Compound, Symmetry, Case, Theory, Volume [Å³/atom], measured
Pd₂InSn, "P4/mmm, #123", -, vdW-DF-cx, 18.1, -
Si₆GeCSn₄, "C2, #5", +1.2% biaxial strain in the (001) plane, HISS, 22.6, -
ScGaAl₂N₄, "Cmmm, #65", +1.5% uniaxial strain along [100], DFT-HSE06, 9.4, -
B₂NP, "I-42d, #122", -2% uniaxial strain along [100], vdW-DF-cx, 8.6, -
MoPtNi2, I-4m2, -, r²SCAN+rVV10, 12.7, -
Ta₂Ti₂CN, "P-3m1, #164", -, r²SCAN+SOC, 13.1, -
InBY₄Sb₆, "Cm, #8", -, HISS, 32.9, -
PdAuCuIn, P-1, -, DFT-PBEsol, 15.7, -
LaPd₄Zn, "Cmmm, #65", -1.5% biaxial strain in the (100) plane, DFT-HSE06, 18.0, -
TaNb₃C₂N₂, "P-6m2, #187", -, PET-OMat-S (machine-learned potential), 11.1, -
Sn₂HfF₈, "C2/m, #12", -, DFT (LDA), 15.7, -
wurtzite InP, P63mc, -3% biaxial strain in the (10-10) plane, DFT-PBEsol, 24.4, unstrained InP (F-43m): volume = 25.03 Å³/atom (diffraction)